Q: What does BLYP+D3(BJ) give for Ag2HgGeTe4 in I-42m?
A: The formation energy per atom is 0.06 eV/atom.

Q: What does r²SCAN give for Ra2YSbO6 in #71 (cell parameters taken from Ra2YBiO6)?
A: The lowest optical phonon frequency at Γ (imaginary shown as negative) is 79.55 1/cm, the mean electronic dielectric constant ε_∞ is 4.040 and the static refractive index n(0) averaged over directions is 2.010.

Q: What does r²SCAN+D3(BJ) give for hexagonal Sb2Te in #164 (under biaxial strain of +1% in the (0001) plane)?
A: The strain along the (0001) plane normal is -1.323 %.

Task: estimate the r²SCAN result for YCu4Ag in #216 (cell parameters taken from YPd4Ag).
Answer: density of states within about 0.2 eV of the Fermi energy 0.647 states/eV per atom, orientationally averaged unscreened plasma frequency 4.125 eV and direction-averaged ρλ 13.12 10⁻¹⁶ Ω m²

Q: What does GGA-PBEsol give for Sc3Sb2S in Immm?
A: The bulk elastic modulus is 80 GPa.

Task: estimate the PET-OMat-S (machine-learned potential) result for Cu4SnPbS6 in #8.
Answer: formation energy per atom -0.29 eV/atom

Task: estimate the GGA-PBEsol result for Cs2CdHgSb2 in #187 (remark: without LO-TO splitting).
Answer: maximum zone-center phonon frequency (no LO-TO splitting) 158 1/cm

In the lab, CaLi2 (Fd-3m) shows a volume of 28.94 Å³/atom (diffraction).
Q: What does HSE give for CaLi2 in #227?
A: The volume per atom is 28.6 Å3/atom.

Q: What does r²SCAN give for InGa3As3N in Pm (+1.2% uniaxial strain along [001]) (remark: without LO-TO splitting)?
A: The maximum zone-center phonon frequency (no LO-TO splitting) is 558 1/cm.

Q: What does MACE-MPA-0 (machine-learned potential) give for La4Pd3O8 in #139 (under biaxial strain of +0.8% in the (001) plane)?
A: The volume per atom is 15.2 Å3/atom.

Q: What does SevenNet-0 (machine-learned potential) give for ScTiO in #129?
A: The lowest optical phonon frequency at Γ (imaginary shown as negative) is 16.55 1/cm.

Task: estimate the r²SCAN result for Mg3CdRh4Ge2 in #8.
Answer: formation energy per atom -0.47 eV/atom

Q: What does HSE06+BSE give for ordered Mg0.5Zn0.5O in #160 (pressure: 10 GPa)?
A: The n(589 nm) with excitonic effects is 1.966.

Q: What does PBEsol0+SOC give for ordered Mg0.2Cd0.8O in #82 (-1.5% axial strain in the [001] direction) (remark: without LO-TO splitting)?
A: The maximum zone-center phonon frequency (no LO-TO splitting) is 526 1/cm.

Q: What does SCAN give for NaCaTeI in #160 (remark: doubtful: it includes the strain energy of another functional's geometry)?
A: The formation energy per atom is -1.64 eV/atom.

Q: What does PET-OMAD-S+D3(BJ) (machine-learned potential) give for ordered Zn0.5Cd0.5Se in #156 (SL with (m, n) = (2, 2))?
A: The volume per atom is 24.4 Å3/atom.

Task: estimate the HSE result for ScZrRuCu in #99 (remark: doubtful).
Answer: average Fermi velocity 5.066 10⁵ m/s

Experiment gives unstrained Zn2TiO4 (cubic inverse spinel, Fd-3m) an optical gap of 3.44 eV (direct Tauc plot, phase assigned within multiphase powder, diffuse reflectance Tauc plot).
Task: estimate the DSH result for Zn2TiO4 in #55 (cell parameters taken from Zn2HfO4).
Answer: computed E_g 4.75 eV

Q: What does r²SCAN give for YScIn2N4 in P4mm (+1% biaxial strain in the (001) plane)?
A: The computed E_g is 0.96 eV.

Q: What does DFT-LDA give for PbSe2 in #205 (+2.4% biaxial (111) strain at constant perpendicular cell length)?
A: The lowest optical phonon frequency at Γ (imaginary shown as negative) is 21.58 1/cm.

Task: estimate the vdW-DF-C09 result for CdPb2Se3 in #164.
Answer: formation energy per atom -0.58 eV/atom

Task: estimate the SevenNet-0 (machine-learned potential) result for Sc3GaN in Pm-3m.
Answer: lowest optical phonon frequency at Γ (imaginary shown as negative) 113.8 1/cm

In the lab, ZnS (P63mc) shows a band gap of 3.91 eV (2H, 2 K, gap at Gamma).
Q: What does vdW-DF2 give for wurtzite ZnS?
A: The computed E_g (direct) is 1.585 eV.

When unstrained YbCo2 (Fd-3m) is measured, the volume is 15.04 Å³/atom (diffraction).
Q: What does GGA-PBEsol give for C15 YbCo2 (under biaxial strain of +2% in the (001) plane)?
A: The volume per atom is 14.5 Å3/atom.